We ran HSE on NaLi5Cl3Br3 (P1) and found that its mean Na–neighbor distance (4 nearest neighbors) is 2.725 Å.
We ran HSE12+SOC on Ba2PdPtH8 (C2/m) and found that its calculated smallest valence-to-conduction band gap at the same k-point is 3.514 eV and its hole effective mass (harmonic mean over directions) is 0.650 m_e.
We ran GGA-PBEsol on ScAsO3 (R3m) and found that its hole effective mass (harmonic mean over directions) is 1.806 m_e, its polycrystalline shear modulus in the Voigt-Reuss-Hill approximation is 30.89 GPa, its Young's modulus (Voigt–Reuss–Hill average) is 83.18 GPa, its elastic constant C11 is 181.2 GPa and its elastic constant C12 is 105.5 GPa.
We ran GGA-PBEsol on Sc2C3N6 (R-3c) and found that its lowest zone-center optical phonon frequency (negative if imaginary) is 78.10 cm^-1.
We ran GGA-PBEsol on coloradoite (HgTe) (under 1 GPa pressure) and found that its calculated VBM–CBM gap is 0.00 eV. When HgTe (F-43m) at ambient pressure is measured, the band gap is 0 eV (a semimetal, at an unstated temperature).
We ran r²SCAN on MnCo2Ga3 (P4/mmm) and found that its cell volume per atom is 12.3 Å³/atom.
We ran r²SCAN on Cs2VMnF6 (Fm-3m) and found that its largest local magnetic moment (spin contribution) is 4.461 μ_B.
We ran LAK on W3Te5S (Cm) (remark: doubtful: it includes the strain energy of another functional's geometry) and found that its ΔH_mix relative to WS2 (R3m) and WTe2 (R3m) is 16.16 meV per atom.
We ran r²SCAN on RuGa2 (Fddd) (-1% biaxial strain in the (100) plane) and found that its cell volume per atom is 13.8 Å³/atom.
When Pb2SbAsO4I2 (Amm2) is calculated with MACE-MPA-0+D3(BJ) (machine-learned potential), the polycrystalline shear modulus in the Voigt-Reuss-Hill approximation is 11.30 GPa, the Young's modulus (Voigt–Reuss–Hill average) is 31.59 GPa, the highest Gamma-point phonon wavenumber of the calculated cell is 575.2 cm^-1, the Voigt-Reuss-Hill Poisson ratio ν_VRH is 0.398, the longitudinal wave velocity of the polycrystalline aggregate is 3.019 km/s and the polycrystalline transverse sound velocity is 1.244 km/s.
When PbCl2 (P21/m) (+1% equibiaxial strain in (100)) is calculated with LAK, the ΔE vs. the undeformed cell is 0.542 meV per atom and the avg. in-plane stress (+ = tension) is 0.311 GPa.
When HfNbCu2Si4 (P4mm) (in the TiNbCu2Si4 lattice) is calculated with HSE, the density of states N(E) averaged over approximately E_F ± 0.2 eV is 0.136 states/eV per atom.
We ran GGA-PBEsol on La2InCuSi2 (P-6m2) (remark: without LO-TO splitting) and found that its ω_max(Γ) is 376 cm^-1.
When Fe3Sn2Pb (P-6m2) is calculated with r2SCAN+rVV10, the density of states N(E) averaged over approximately E_F ± 0.2 eV is 0.494 states/eV per atom, the spin polarisation near the Fermi level is -12.47 % and the largest local magnetic moment (spin contribution) is 2.688 μ_B.
We ran GGA-PBEsol on MnTiF6 (R-3) and found that its calculated VBM–CBM gap is 1.17 eV.
When WRu4Al3 (P4/mmm) is calculated with MS0, the calculated VBM–CBM gap is 0.00 eV.